{"formula": "ZrTiO4", "sg": "Pmma", "case": "-4.5% biaxial strain in the (001) plane", "xc": "r2SCAN meta-GGA", "remark": "without LO-TO splitting", "highest phonon wavenumber at q = 0 (without LO–TO splitting) [cm^-1]": 761, "experiment": "unstrained ZrTiO4 (alloy, Pbcn): highest zone-centre phonon = 799 cm⁻¹ (Raman spectroscopy)"}